Computed values

Within DFT (PBEsol), the Ga-Al compound GaAl (space group R-3m, No. 166) (under biaxial strain of +3% in the (10-10) plane, other dimensions fixed) (remark: doubtful) is found to have an E(ε) − E(0) of 12.23 meV/atom.

the Mn-Ga compound Mn<sub>3</sub>Ga (space group Pm-3n, No. 223) (ε_[111] = +1%, uniaxial) was studied in revPBE (remark: doubtful), where its V/N equals 11.9 Å³ per atom.

Within DFT (PBEsol), Cu5CdO6 (space group Cm) is found to have a V/N of 11.7 Å³ per atom.

Within DFT (LDA), TiSiGe (space group C2/m, No. 12) (-1.2% equibiaxial strain in (001)) is found to have a DOS within ~0.4 eV of E<sub>F</sub> of 0.300 states/eV per atom, an E(ε) − E(0) of 3.567 meV/atom and a ⟨σ<sub>∥</sub>⟩ (tension positive) of -3.302 GPa.

A freestanding sheet of hafnium titanium sulfide Hf<sub>3</sub>TiS<sub>8</sub> (ε<sub>biax</sub> = +2% in plane) was studied in HSE06+D3(BJ), where its EA equals 5.29 eV.

ε-FeSi (space group P213) (-1.5% uniaxial strain along [111]) was studied in SevenNet-0 (machine-learned potential) (remark: without LO-TO splitting), where its highest-frequency Γ mode without LO–TO splitting equals 410 cm-1. In experiments on unstrained FeSi (cubic B20, P213), the highest zone-centre phonon is 436 cm⁻¹ (Raman scattering).

Within MACE-MPA-0+D3(BJ) (machine-learned potential), the magnesium zinc oxide Mg<sub>3</sub>ZnO<sub>4</sub> (space group P4/mmm, No. 123) (external pressure of 10 GPa) is found to have a lowest optical-branch frequency at the BZ center (negative for an imaginary mode) of 141.2 cm-1.

the strontium yttrium iron oxide Sr<sub>4</sub>Y<sub>2</sub>Fe<sub>2</sub>O<sub>9</sub> (space group Fmmm, No. 69) was studied in PBE+U, where its largest local spin magnetic moment μ<sub>spin</sub> equals 3.680 Bohr magnetons.

Within DFT (PBE), In3Al2As5 (space group R3m) is found to have a formation energy of -0.31 eV/atom.

CdTeMoO<sub>6</sub> (space group P-42<sub>1</sub>m, No. 113) (+2.4% equibiaxial strain in (001)) was studied in r²SCAN+rVV10, where its computed direct gap E<sub>g</sub>,dir equals 3.531 eV. When unstrained CdTeMoO6 (tetragonal, P-421m) is measured, the band gap is 3.59 eV.

Within rVV10, AlBNSb (space group P-6m2, No. 187) is found to have a formation energy of 0.31 eV/atom.

Ti2N2O (space group Cmc21) was studied in MACE-MPA-0 (machine-learned potential), where its formation energy equals -1.91 eV/atom.

Within PET-OMat-S (machine-learned potential), Fe<sub>3</sub>C<sub>2</sub>Ge (space group P6<sub>3</sub>/mmc, No. 194) is found to have a K<sub>0</sub> of 176 GPa.

Within DFT (PBE), the scandium iron aluminum oxide Sc<sub>2</sub>FeAlO<sub>6</sub> (space group Fm-3m, No. 225) is found to have a formation energy of -2.34 eV/atom.

Within DFT (PBEsol), cubic BaZrO3 (space group Pm-3m) (+2% biaxial strain in the (111) plane) is found to have a V/N of 15.0 Å³ per atom. In the lab, unstrained BaZrO3 (Pm-3m) shows a volume of 14.73 Å³/atom (diffraction).

Within DFT (PBEsol), the titanium vanadium oxide TiVO<sub>4</sub> (space group I-4m2, No. 119) (input structure: Imm2) (remark: doubtful: it includes the strain energy of another functional's geometry) is found to have a formation energy of -2.76 eV/atom.